Computed values

Ba3Fe2O5Br2 in I4/mmm
functional: r²SCAN
largest site-resolved magnetic moment: 3.60 Bohr magnetons
μ<sub>0M</sub>: 0.00 T
min(E<sub>non</sub>-FM) − E<sub>FM</sub>: -349 meV per magnetic atom

CuNi<sub>3</sub>O<sub>4</sub> in P4/nmm
functional: PBE+U
largest site-resolved magnetic moment: 1.68 Bohr magnetons
μ<sub>0M</sub>: 0.00 T
absolute value of the spin polarization at E<sub>F</sub>: 0.0 %
min(E<sub>non</sub>-FM) − E<sub>FM</sub>: -52 meV per magnetic atom

Be<sub>2</sub>CoS<sub>3</sub> in I-4m2
functional: r2SCANh
largest site-resolved magnetic moment: 2.38 Bohr magnetons
μ<sub>0M</sub>: 0.00 T
min(E<sub>non</sub>-FM) − E<sub>FM</sub>: -90 meV per magnetic atom

tetragonal La<sub>2</sub>CoO<sub>4</sub> in I4/mmm
functional: r²SCAN
largest site-resolved magnetic moment: 2.35 Bohr magnetons
μ<sub>0M</sub>: 0.00 T
min(E<sub>non</sub>-FM) − E<sub>FM</sub>: -80 meV per magnetic atom
measured: La2CoO4 (phase not stated): ordered moment 2.9 μB (single crystal, for Co, same in both magnetic phases, not corrected for zero-point reduction, neutron diffraction)

Fe<sub>3</sub>AlO<sub>6</sub> in R32
functional: r2SCAN+U
largest site-resolved magnetic moment: 3.91 Bohr magnetons
μ<sub>0M</sub>: 0.00 T
min(E<sub>non</sub>-FM) − E<sub>FM</sub>: -218 meV per magnetic atom

L21 Co<sub>2</sub>TaAl
functional: r²SCAN
largest site-resolved magnetic moment: 1.18 Bohr magnetons
μ<sub>0M</sub>: 0.45 T
absolute value of the spin polarization at E<sub>F</sub>: 100 %
min(E<sub>non</sub>-FM) − E<sub>FM</sub>: 126 meV per magnetic atom
measured: ordered moment 0.75 μB (for Co), saturation moment per atom 0.375 μB (L2_1)

Mn<sub>4</sub>Ru<sub>2</sub>PbTe<sub>2</sub> in I4/mmm
functional: r²SCAN
largest site-resolved magnetic moment: 3.70 Bohr magnetons
μ<sub>0M</sub>: 0.00 T
absolute value of the spin polarization at E<sub>F</sub>: 0.0 %
min(E<sub>non</sub>-FM) − E<sub>FM</sub>: -219.2 meV per magnetic atom

CuCo<sub>3</sub>SnSe<sub>5</sub> in P-4m2
functional: r²SCAN
largest site-resolved magnetic moment: 2.26 Bohr magnetons
μ<sub>0M</sub>: 0.00 T
absolute value of the spin polarization at E<sub>F</sub>: 0.0 %
min(E<sub>non</sub>-FM) − E<sub>FM</sub>: -148 meV per magnetic atom

MnNiZn in I4mm
functional: r²SCAN
largest site-resolved magnetic moment: 3.73 Bohr magnetons
μ<sub>0M</sub>: 1.32 T
absolute value of the spin polarization at E<sub>F</sub>: 30 %
min(E<sub>non</sub>-FM) − E<sub>FM</sub>: 41 meV per magnetic atom

Mn<sub>4</sub>Co<sub>3</sub>Ni<sub>2</sub>Al<sub>6</sub> in I4/mmm
functional: r²SCAN
largest site-resolved magnetic moment: 3.78 Bohr magnetons
μ<sub>0M</sub>: 0.02 T
absolute value of the spin polarization at E<sub>F</sub>: 1 %

MnNiAl in I4mm
functional: r²SCAN
largest site-resolved magnetic moment: 3.64 Bohr magnetons
μ<sub>0M</sub>: 0.00 T
absolute value of the spin polarization at E<sub>F</sub>: 0.0 %
min(E<sub>non</sub>-FM) − E<sub>FM</sub>: -8 meV per magnetic atom

MnFe6PtN2 in Fm-3m
functional: r²SCAN
largest site-resolved magnetic moment: 3.72 Bohr magnetons
μ<sub>0M</sub>: 2.06 T
absolute value of the spin polarization at E<sub>F</sub>: 74 %
min(E<sub>non</sub>-FM) − E<sub>FM</sub>: 59 meV per magnetic atom

CrVO<sub>3</sub> in P6<sub>3</sub>/mmc
functional: r2SCAN+U
largest site-resolved magnetic moment: 2.63 Bohr magnetons
μ<sub>0M</sub>: 1.12 T
absolute value of the spin polarization at E<sub>F</sub>: 97 %
min(E<sub>non</sub>-FM) − E<sub>FM</sub>: 21 meV per magnetic atom

Mn<sub>4</sub>Ru<sub>2</sub>TlTe<sub>2</sub> in I4/mmm
functional: r²SCAN
largest site-resolved magnetic moment: 3.67 Bohr magnetons
μ<sub>0M</sub>: 0.00 T
absolute value of the spin polarization at E<sub>F</sub>: 0.0 %
min(E<sub>non</sub>-FM) − E<sub>FM</sub>: -251 meV per magnetic atom

Co<sub>5</sub>Si<sub>2</sub> in R-3m
functional: r²SCAN
largest site-resolved magnetic moment: 1.87 Bohr magnetons
μ<sub>0M</sub>: 1.02 T
absolute value of the spin polarization at E<sub>F</sub>: 47 %
min(E<sub>non</sub>-FM) − E<sub>FM</sub>: 80 meV per magnetic atom